Crystal	Space group	System	Theory	Remark	Result	lab value
Ag₂S₄W	I-42m	with the lattice vectors of Ag₂WSe₄	BEEF-vdW	doubtful: it relaxed to a cell whose proportions differ from the given one's by over 8%; without LO-TO splitting	top optical phonon 431 cm-1	-
β-cristobalite O₂Si	I-42d	-	HSE06 hybrid DFT	-	volume 15.5 Å³/atom	O2Si (P3121): volume = 12.56 Å³/atom (diffraction)
GaHfPtRh	I-4m2	-	optB86b-vdW	-	density of states within about 0.2 eV of the Fermi level 0.245 states/eV per atom; mean Fermi velocity 3.174 10⁵ m/s	-
BeS	F-43m	with the lattice vectors of BeSe	r2SCAN meta-GGA	-	static permittivity 8.6	-
B-type Sc2O3	C2/m	-0.75% uniaxial strain along [001]	r2SCAN meta-GGA	-	energy relative to the unstrained cell 0.600 meV/atom; uniaxial stress, positive in tension -2.333 GPa	-
Ca₂Ga₃Ge	Cm	-	BLYP	-	calculated band gap 0.00 eV	-
HgMgSe₂Te₂Zn₂	C2	-	AM05	-	volume 28.8 Å³/atom	-
WMo2Cr	F-43m	-1.5% biaxial strain in the (001) plane	DFT-LDA	-	energy relative to the unstrained cell 11.82 meV/atom; mean in-plane stress, positive in tension -9.348 GPa	-